orthorhombic ordered CdSe<sub>0.5</sub>Te<sub>0.5</sub> (Amm2)
functional: DFT (PBEsol)
DOS near E<sub>F</sub> (about ±0.2 eV): 0.187 states/eV per atom
⟨v<sub>F</sub>⟩: 4.000 10⁵ m/s

trigonal BiSnCuAu (P3m1), +2% equibiaxial strain in (11-20)
functional: PW91
DOS near E<sub>F</sub> (about ±0.2 eV): 0.438 states/eV per atom
⟨v<sub>F</sub>⟩: 7.990 10⁵ m/s
strain energy E<sub>s</sub>: 4.613 meV per atom
avg. in-plane stress (+ = tension): 1.587 GPa

orthorhombic ordered Hf<sub>0.25</sub>Zr<sub>0.75</sub>O<sub>2</sub> (Immm)
functional: SevenNet-l3i5 (machine-learned potential)
remark: without LO-TO splitting
highest-frequency Γ mode without LO–TO splitting: 752 cm⁻¹

orthorhombic HgCd<sub>2</sub>Se<sub>3</sub> (Imm2)
functional: DFT (PBE)
bulk modulus B<sub>0</sub>: 44 GPa

hexagonal Au<sub>3</sub>CoTh<sub>2</sub> (P-6m2)
functional: r2SCAN+rVV10
DOS near E<sub>F</sub> (about ±0.2 eV): 0.840 states/eV per atom
spin polarization around the Fermi energy: -25.90 %
largest atomic spin magnetic moment: 1.826 Bohr magnetons

Ga6AsN5 (P31m), -1.2% biaxial strain in the (0001) plane
functional: DFT (PBEsol)
strain energy E<sub>s</sub>: 4.178 meV per atom
avg. in-plane stress (+ = tension): -4.302 GPa

tetragonal barium acetylide
functional: PET-OMAD-S (machine-learned potential)
remark: doubtful: the cell is unstable against strain in DFT
elastic constant C<sub>11</sub>: 74.26 GPa
elastic constant C<sub>12</sub>: 30.76 GPa
elastic constant C<sub>13</sub>: 12.08 GPa
elastic constant C<sub>33</sub>: 143.4 GPa
elastic constant C<sub>44</sub>: -10.33 GPa

monoclinic In<sub>3</sub>PAsN (Pm)
functional: MACE-MPA-0 (machine-learned potential)
G<sub>VRH</sub>: 26.78 GPa
Young's modulus (Voigt–Reuss–Hill average): 71.48 GPa
ν (Hill average): 0.334
Vickers hardness predicted by an empirical model: 4.044 GPa
polycrystalline longitudinal sound velocity: 4.415 km/s
shear sound speed (polycrystalline): 2.202 km/s

Cs3As (Fm-3m), at 2 GPa
functional: DFT (PBE)
theoretical direct gap E<sub>g</sub>,dir: 1.213 eV

Mn (Fm-3m)
functional: DFT (PBEsol)
DOS near E<sub>F</sub> (about ±0.2 eV): 1.444 states/eV per atom
⟨v<sub>F</sub>⟩: 4.135 10⁵ m/s
G<sub>VRH</sub>: 138.5 GPa
Young's modulus (Voigt–Reuss–Hill average): 361.8 GPa
elastic constant C<sub>11</sub>: 428.6 GPa
elastic constant C<sub>12</sub>: 252.4 GPa
experiment: Mn (complex cubic, I-43m): Young's modulus = 191 GPa (polycrystal); Mn (α, complex cubic, I-43m): shear modulus = 77.6 GPa

orthorhombic Nb<sub>2</sub>TaN<sub>3</sub> (Amm2)
functional: optB88-vdW
mean atomic volume: 11.0 Å3/atom

PtPd2NiSi4 (Pm), -1.6% biaxial strain in the (001) plane
functional: PET-OMat-S (machine-learned potential)
strain energy E<sub>s</sub>: 4.818 meV per atom
avg. in-plane stress (+ = tension): -3.387 GPa

tetragonal ordered Al<sub>0.5</sub>Ga<sub>0.5</sub>P (P4/mmm)
functional: DFT (r2SCAN)
bulk modulus B<sub>0</sub>: 104 GPa

LaNi2PbSi (I4mm)
functional: PET-OMat-S (machine-learned potential)
ΔH<sub>f</sub>: -0.47 eV per atom

GaAlNAs (R3m), -1% uniaxial strain along [0001]
functional: PBE+D3(BJ)
DOS near E<sub>F</sub> (about ±0.2 eV): 0.141 states/eV per atom

orthorhombic BiSbSe<sub>3</sub> (Pnma), uniaxial strain ε = -2% along [010]
functional: DFT-LDA
strain energy E<sub>s</sub>: 2.361 meV per atom
uniaxial stress σ (positive in tension): -1.436 GPa

Pb2SbVO6 (P4/mmm)
functional: DFT (PBEsol)
mass density: 8.930 g/cc
mean NN distance: 2.126 Å
unit-cell parameter a: 3.966 Å
lattice parameter c: 8.076 Å
average distance from the Sb site to its 6 nearest neighbors: 2.004 Å

rhombohedral V<sub>5</sub>CN<sub>4</sub> (R-3m), (11-20) biaxial strain, ε<sub>∥</sub> = +2%, ε<sub>⊥</sub> = 0
functional: DFT (r2SCAN)
DOS near E<sub>F</sub> (about ±0.2 eV): 0.767 states/eV per atom
strain energy E<sub>s</sub>: 16.12 meV per atom
avg. in-plane stress (+ = tension): 14.07 GPa

cubic CuBe<sub>2</sub> (Fd-3m)
functional: DFT (r2SCAN)
DOS near E<sub>F</sub> (about ±0.2 eV): 0.146 states/eV per atom

orthorhombic VHf<sub>2</sub>CN<sub>2</sub> (Immm), +1.2% equibiaxial strain in (001)
functional: PET-MAD-S 1.6 (machine-learned potential)
mean atomic volume: 11.2 Å3/atom

low cristobalite (silicon dioxide), shear strain of +2.25% between the [110] and [001] directions
functional: DFT (PBEsol)
strain energy E<sub>s</sub>: 1.637 meV per atom
σ<sub>shear</sub>: 1.588 GPa

tetragonal TiZnCu<sub>2</sub>S<sub>4</sub> (I-42m)
functional: rev-vdW-DF2
theoretical direct gap E<sub>g</sub>,dir: 0.778 eV

trigonal Al<sub>3</sub>NPAs (P3m1)
functional: PET-OMAD-S (machine-learned potential)
bulk modulus B<sub>0</sub>: 91 GPa

triclinic AgLuAs<sub>4</sub>O<sub>12</sub> (P-1)
functional: PET-MAD-S 1.6 (machine-learned potential)
lowest optical phonon frequency at Γ (imaginary shown as negative): -141.4 cm⁻¹

monoclinic ordered Ga<sub>0.5</sub>Al<sub>0.5</sub>P<sub>0.75</sub>As<sub>0.25</sub> (Pm), uniaxial strain ε = +2.4% along [100]
functional: PET-MAD-S 1.6 (machine-learned potential)
mean atomic volume: 21.2 Å3/atom

triclinic ordered Sn<sub>0.5</sub>Si<sub>0.125</sub>Ge<sub>0.375</sub>N (P1)
functional: DFT (PBE)
ΔH<sub>f</sub>: -0.02 eV per atom

GaAlAs2 (Pmc21)
functional: DFT (PBEsol)
lowest optical phonon frequency at Γ (imaginary shown as negative): 55.06 cm⁻¹

tetragonal Co<sub>3</sub>Mn (P4/mmm), -1% equibiaxial strain in (001)
functional: DFT (PBEsol)
net spin moment: 2.06 μ_B/atom
experiment: unstrained Co0.75Mn0.25 (alloy, Fm-3m): saturation moment per atom = 0.5 μB (magnetisation)

tetragonal ordered Sr<sub>0.5</sub>Ca<sub>0.5</sub>TiO<sub>3</sub> (I-42m), (001) biaxial strain, ε<sub>∥</sub> = +1.6%, ε<sub>⊥</sub> = 0
functional: DFT (PBEsol)
remark: doubtful
conduction-band effective mass: 0.76 m_e

orthorhombic CoFeB (Ima2), +1.5% equibiaxial strain in (001)
functional: PET-OMat-S (machine-learned potential)
mean atomic volume: 9.0 Å3/atom

tetragonal PtTaSi<sub>2</sub> (P4/mmm)
functional: AM05
mean atomic volume: 14.3 Å3/atom

CdO (F-43m), +1.5% biaxial strain in the (001) plane, other dimensions held
functional: PET-OMat-S (machine-learned potential)
strain energy E<sub>s</sub>: 4.462 meV per atom
avg. in-plane stress (+ = tension): 2.687 GPa